DFT results

- wurtzite-kesterite Ag2ZnSiS4, +3% biaxial strain in the (010) plane, other dimensions held: DFT-PBEsol calculated Eg 1.43 eV [lab value: unstrained Ag2ZnSiS4 (Pc): optical gap 3.28 eV]
- ScSb (P63/mmc, #194), at 2 GPa: DFT-PBEsol ρ(300 K) 16.5 uOhm cm
- Y3InS (Pm-3m): DFT-r2SCAN ΔHf -1.09 eV per atom
- chalcopyrite ZnSiP2, +1% biaxial strain in the (100) plane: PBEsol+D3 calculated Eg 1.27 eV [lab value: ZnSiP2 (chalcopyrite, I-42d): band gap 2.1 eV (earlier experiments on single crystals)]
- Pd5Sn (R32, #155): PET-OMat-S (machine-learned potential) c44 29.78 GPa, Poisson's ratio from the Hill-averaged bulk and shear moduli 0.384, longitudinal sound velocity vl (polycrystalline) 4.195 km s⁻¹, transverse elastic wave velocity in the polycrystal 1.819 km s⁻¹, elastic-constant Debye temperature TD 242.4 K
- HfLuB4 (Pmmm, #47), on the lattice of HfZrB4: DFT-r2SCAN density of electronic states g(E) within roughly 0.2 eV on either side of the Fermi level 0.175 states/eV per atom
- HfNbC (R3m, #160), on the lattice of TiNbC: DFT-r2SCAN density of electronic states g(E) within roughly 0.2 eV on either side of the Fermi level 0.597 states/eV per atom, mean Fermi speed 4.178 10⁵ m/s, free-carrier plasma energy averaged over all directions 5.025 eV, intraband plasma frequency ωp (E ∥ ab) 4.797 eV, Drude ħω_p (c-axis component) 5.453 eV, directionally averaged resistivity–mean free path product 9.898 10⁻¹⁶ Ω m²
- NiCu2In4 (R-3m), +1% biaxial strain in the (0001) plane: PET-MAD-S 1.6 (machine-learned potential) (remark: without LO-TO splitting) highest optical phonon frequency at Γ 235 1/cm